| Crystal | Space group | System | measured | Method | Remark | Result |
|---|---|---|---|---|---|---|
| Zr$_2$Ti$_2$GeSi | #99 | (001) plane strained biaxially by +2%, remaining dimensions unchanged | - | DFT-PBEsol | - | softest optical mode frequency at q = 0 (negative if unstable) 124.3 cm-1 |
| BaRhCl$_6$ | #166 | - | - | DFT-PBEsol | - | average volume per atom 24 Å^3/atom |
| indium monosulfide (InS) | #58 | +1.6% (001) biaxial strain | unstrained InS (orthorhombic, Pnnm): smallest direct gap = 2.58 eV (single crystal, 10 K, optical absorption) | mBJ | doubtful: the result may owe much to the strain of another method's geometry | calculated lowest direct bandgap 2.347 eV |
| MgCd$_2$Sn | #123 | - | - | DFT (LDA) | - | formation energy from the elements -0.1 eV per atom |
| L10 NiFe | - | sheared by +3.6% between the [001] and [100] axes | - | HISS | without LO-TO splitting | ω$_{max}$(Γ) 287 cm-1 |
| ZrAg$_5$Ga | #123 | - | - | DFT-r2SCAN | - | volumetric mass density 8.734 g/cm³; mean distance to the closest neighbouring atom 2.739 Å; a-axis lattice constant 4.330 Å; unit-cell parameter c 7.100 Å; average distance from the Ag site to its first coordination shell 2.960 Å |
| CdHg$_2$ZnS$_4$ | #156 | - | - | DFT-r2SCAN | - | softest optical mode frequency at q = 0 (negative if unstable) 19.58 cm-1; κ$_l$,avg (300 K) 1.112 W m⁻¹ K⁻¹; 300 K lattice thermal conductivity (LTC) transverse to the c axis 1.342 W m⁻¹ K⁻¹; Tr(κ$_L$)/3 at 300 K with zero isotopic mass variance 1.123 W m⁻¹ K⁻¹ |
| LaZnAl | Imm2 | +1% biaxial strain in the (001) plane | - | DFT-r2SCAN | - | a-axis lattice constant 4.721 Å; lattice parameter b 7.845 Å; unit-cell parameter c 7.536 Å; volumetric mass density 5.504 g/cm³; mean distance to the closest neighbouring atom 2.814 Å; shortest Zn–X distance (X in the first shell) 2.628 Å |
| MoNi$_6$Zn | #123 | constrained to the MoPd$_6$Zn lattice | - | MACE-MPA-0 (machine-learned potential) | - | softest optical mode frequency at q = 0 (negative if unstable) -29.46 cm-1 |
| Ag2 Al1 Cl6 Na1 | R3 | - | - | DFT-PBEsol | - | conduction-band effective mass 0.33 mₑ |
| Zr2TiPtSi4 | Pm | - | - | DFT-PBEsol | doubtful | e-ph coupling constant 0.273; average distance an electron travels between collisions at 300 K 5.171 nm |
| Sr$_2$Ca$_2$SbBiO | #107 | uniaxial strain ∥ [001]: -2% | - | DFT-HSE06 | - | calculated lowest direct bandgap 1.532 eV |